First-principles data

Crystal  Symmetry  Case  experiment  Theory  Remark  Result
tetragonal Mn₂Sb  P4/nmm, No. 129  -  a = 4.08, c = 6.56 Å (Cu2Sb type)  B3LYP  -  lattice parameter along the a axis 4.371 angstrom; cell parameter along the c axis 6.559 angstrom
YAG (Y3Al5O12)  Ia-3d  -  a = 12.01 Å (garnet, 298 K)  DFT (r2SCAN)  -  lattice parameter along the a axis 12.010 angstrom
EuMg₂Sb₂ (europium magnesium antimonide)  P3̄m1, No. 164  -  -  r2SCAN+D3  -  local spin moment on Eu 6.92 μ_B
NaTl-type LiAl  -  -  a = 6.38 Å (δ, precipitate in Al-Li alloys)  vdW-DF2  -  lattice parameter along the a axis 6.398 angstrom
La2Zr2O7  Fd-3m  -  a = 10.802 Å (cubic pyrochlore, 300 K, powder XRD)  HSEsol  -  lattice parameter along the a axis 10.706 angstrom
Ba₃Bi₂TeO₉  P3̄c1, No. 165  -  -  DFT (PBEsol)  -  ΔHf -2.00 eV/atom
Hf₂SnC MAX phase  P6₃/mmc, No. 194  -  bulk modulus 169 GPa (211 MAX phase, hexagonal, powder, 300 K, high-pressure energy-dispersive XRD in DAC)  LAK  -  bulk elastic modulus 144 GPa
C1b MnNiSb  -  -  saturation moment per atom 1.31 μB (cubic)  vdW-DF2  -  net magnetization 1.34 μ_B/atom
SrMn2As2  P-3m1  -  a = 4.306, c = 7.315 Å (X-ray diffraction)  rev-vdW-DF2  -  lattice parameter along the a axis 4.185 angstrom; cell parameter along the c axis 7.216 angstrom
bütschliite K₂Ca(CO₃)₂  -  -  -  B3LYP  -  rigidity modulus μ of the isotropic aggregate 22.4 GPa; isotropic Young's modulus 57.4 GPa; ν (polycrystalline) 0.281; elastic stiffness c11 114 GPa; elastic stiffness c12 34.5 GPa; elastic stiffness c13 22.4 GPa
B6O  R-3m  -  -  HSEsol  -  calculated band gap 2.83 eV
SrFe₂As₂ (strontium iron arsenide)  I4/mmm, No. 139  -  -  HSE06+D3  -  ΔHf -0.73 eV/atom
K₂Cd(CN)₄  Fd3̄m, No. 227  -  -  vdW-DF2  -  calculated Eg (direct) 6.00 eV
K2Mg(CO3)2  R-3m  -  -  PBE0  -  volume 12.3 Å^3/atom
CdCl2  R-3m  -  formation enthalpy -391.5 kJ/mol (C19, 298.15 K)  MS2  -  ΔHf -1.17 eV/atom
Sb5O7I  P21/c  -  -  PBE+D3  -  ΔHf -1.22 eV/atom
USi2  I41/amd  -  volume 18.14 Å³/atom (diffraction)  PET-OMat (a learned potential that was trained on PBE), at its own relaxed structure and not DFT's  -  volume 17.9 Å^3/atom
pyrite-type OsSe₂  -  -  -  r2SCAN, corrected for spin-orbit coupling  -  calculated band gap 0.00 eV
Heusler Pd₂ZrAl  Fm3̄m, No. 225  -  a = 6.39 Å (L2_1, polycrystal, powder XRD Rietveld)  MS2  -  lattice parameter along the a axis 6.403 angstrom
2H-MoSe2  P63/mmc  -  formation enthalpy -234.2 kJ/mol (powder, 298.15 K, fluorine-combustion calorimetry)  LAK  -  ΔHf -0.67 eV/atom
rock-salt CrN  Fm-3m  -  CrN (Fm-3m): highest zone-centre phonon 403 cm⁻¹ (film, 300 K, far-infrared ellipsometry)  PBE0  without LO-TO splitting  highest Γ-point phonon frequency 417 cm^-1
Pb₂(VO)₃(SeO₃)₅  Pnma, No. 62  -  Pb2(VO)3(SeO3)5 (orthorhombic): band gap 3.14 eV  HSE06+D3  -  calculated band gap 3.90 eV
aragonite CaCO3  Pnma  on the r2SCAN structure  refractive index 1.632 (aragonite, at 589 nm, mean of principal indices), size of the birefringence 0.156 (aragonite, at 589 nm)  DFT (PBEsol)  on the structure from r²SCAN, of the electrons alone, at long wavelengths  RI 1.71; birefringence 0.175
K₃Cr₂P₃S₁₂  P2₁/c, No. 14  -  -  rVV10  it relaxed far from the starting structure  lattice parameter along the a axis 9.684 angstrom; length of lattice vector b 11.862 angstrom; cell parameter along the c axis 19.428 angstrom; lattice parameter β 113.54 °
Sc5Si3  P63/mcm  -  -  vdW-DF-cx  -  volume 19.2 Å^3/atom
B1 LiCl  -  r2SCAN-optimized structure  bulk modulus 29.7 GPa (NaCl structure, 298 K, adiabatic)  RPA  -  bulk elastic modulus 37 GPa
inyoite (CaB₃O₃(OH)₅·4H₂O)  -  -  -  vdW-DF-cx  it relaxed far from the starting structure  elastic stiffness c33 50.8 GPa; elastic stiffness c44 24.6 GPa; elastic stiffness c66 19.0 GPa
SrBi₂O₆ (strontium bismuth oxide)  P3̄1m, No. 162  -  -  HSE06+D3  -  calculated Eg (direct) 3.15 eV
KV₂O₄(IO₃)₃  Ima2, No. 46  -  -  DFT (PBE)  -  ΔHf -1.19 eV/atom
colquiriite LiCaAlF₆  -  -  Young's modulus 110 GPa (single crystal)  r2SCAN+D4  -  rigidity modulus μ of the isotropic aggregate 39.7 GPa; isotropic Young's modulus 101 GPa; ν (polycrystalline) 0.278; elastic stiffness c11 127 GPa; elastic stiffness c12 47.0 GPa; elastic stiffness c13 56.2 GPa
pyrite FeS₂  Pa3̄, No. 205  -  volume 13.25 Å³/atom (295 K, diffraction)  DFT (r2SCAN)  -  volume 13.1 Å^3/atom
body-centered cubic K  -  -  volume 72.23 Å³/atom (78 K, diffraction)  HSEsol  -  volume 73.3 Å^3/atom